DFT results

At the PBE level, orthorhombic ordered Ta0.25Nb0.75N [Pmm2, no. 25] (remark: without LO-TO splitting) shows a highest zone-center phonon frequency of 575 cm⁻¹.
At the r2SCAN level, monoclinic Ag1 Au1 Te4 [P2/c, no. 13] (uniaxially strained by +0.75% along [010]) shows a longest distance from Te to its first shell of neighbours of 3.378 Å and a mean transverse strain of -0.167 %.
At the PBEsol level, delafossite CuRhO2 [R-3m] (-1.5% biaxial strain in the (0001) plane) (remark: doubtful) shows a static dielectric constant of 13.9.
At the PBEsol level, 27R-SiC [R3m] (+2% uniaxial strain along [1-100]) shows a mean transverse strain of -0.287 %.
At the PET-OMat-S (machine-learned potential) level, tetragonal Ba2 Fe1 Ni1 O6 [P4/mmm, no. 123] shows a volume of 13.2 Å³ per atom.
At the PET-OMat-S (machine-learned potential) level, rhombohedral Co1 Mg1 O2 [R3m, no. 160] (remark: not the ground state; without LO-TO splitting) shows a highest zone-center phonon frequency of 600 cm⁻¹.
At the PBEsol level, Hf3MoC4 [R-3m] shows a density of states within about 0.2 eV of the Fermi level of 0.221 states/eV per atom.
According to WC, cubic C3 Ge1 Si4 [P-43m, no. 215] (remark: doubtful) has a density of states within about 0.2 eV of the Fermi level of 0.114 states/eV per atom.
According to r2SCAN, trigonal Al1 Ga5 Sb6 [P3m1, no. 156] (biaxial ε∥ = +0.75%, (11-20) plane) has a lattice constant a of 4.368 Å, a lattice constant c of 21.38 Å, a density of 5.231 g/cm³, a mean distance to the nearest neighbour of 2.665 Å, a shortest distance from Ga to its first shell of neighbours of 2.663 Å and a longest distance from Ga to its first shell of neighbours of 2.676 Å.
At the PBE+D4 level, a two-dimensional crystal of Ga1 Se1 shows an electron affinity of 3.72 eV.
According to PBEsol, orthorhombic In1 Nb1 O4 [Cmmm, no. 65] (biaxial ε∥ = +2%, (001) plane) has a mean electron effective mass of 0.55 electron masses.
At the LAK level, orthorhombic Ge1 O4 Ru1 [Cmmm, no. 65] shows a density of states within about 0.2 eV of the Fermi level of 0.438 states/eV per atom.
According to r2SCANh, Pb2SnTiO6 [P4mm] has a calculated band gap of 2.29 eV.
At the PBE level, monoclinic Ag1 Bi1 O2 [C2/c, no. 15] shows a formation energy of -0.68 eV per atom.
According to PBEsol, orthorhombic ordered In0.5Ga0.5As0.5Sb0.5 [Pmm2, no. 25] (biaxial ε∥ = -3%, (001) plane) has a volume of 27.5 Å³ per atom.
According to LDA, rhombohedral Ga1 Se1 Te1 Tl1 [R3m, no. 160] has a lowest optical phonon at the zone centre (negative if imaginary) of 35.16 cm⁻¹.
At the PW91 level, AgIn [P4/mmm] (+1.2% biaxial strain in the (001) plane) shows a density of states within about 0.2 eV of the Fermi level of 0.339 states/eV per atom and a mean Fermi velocity of 11.69 10⁵ m/s.
According to EAM (force field), L11 NiCu [R-3m, no. 166] (uniaxially strained by -1.6% along [1-100]) has a volume of 11.3 Å³ per atom.
According to AM05, tetragonal Ga1 La2 Ni1 Sb4 [P-4m2, no. 115] has a calculated band gap of 0.00 eV.
At the PBEsol level, cubic Ag1 Ru2 Ta1 [Fm-3m, no. 225] shows a lattice constant a of 6.226 Å, a density of 13.51 g/cm³, a mean distance to the nearest neighbour of 2.696 Å, a shortest distance from Ta to its first shell of neighbours of 2.696 Å and a longest distance from Ta to its first shell of neighbours of 2.696 Å.
According to PBEsol, HfTi3O8 [Cmmm] (-1.5% biaxial strain in the (010) plane) has a volume of 10.6 Å³ per atom.
At the PBE level, hexagonal Na2 Pt1 [P63/mmc, no. 194] (biaxial ε∥ = +1%, (10-10) plane) shows a lattice constant c of 6.196 Å, a density of 6.104 g/cm³, a mean distance to the nearest neighbour of 2.931 Å, a shortest distance from Pt to its first shell of neighbours of 2.847 Å, a longest distance from Pt to its first shell of neighbours of 3.272 Å and a strain normal to the (10-10) plane of -0.817 %.
According to MACE-MPA-0+D3(BJ) (machine-learned potential), orthorhombic ordered Mg0.25Cd0.25Zn0.5O [Amm2, no. 38] (uniaxially strained by -0.75% along [010]) has a volume of 13.7 Å³ per atom.
According to PBEsol+D3(BJ), GaInN2 [Cm] has a calculated smallest direct gap of 0.332 eV. In the lab, In0.5Ga0.5N (alloy, wurtzite, P63mc) shows a band gap of 1.75 eV (film, 295 K, optical absorption).